SbNbAs2Cl2 [P3m1]; r2SCAN+rVV10; DOS within ~0.2 eV of EF: 0.651 states/eV per atom
cubic CsPbF3, under uniaxial strain of +1.5% in the [001] direction; DFT (r2SCAN); V/N: 22.8 Å³/atom; vs experimental value: unstrained CsPbF3 (Pm-3m): volume = 21.77 Å³/atom (diffraction)
RbInCuN2 [P-4m2]; PBE+D2; net spin moment: 0.00 Bohr magnetons per atom
Mo3C2P [R32]; DFT (PBE); V/N: 11.9 Å³/atom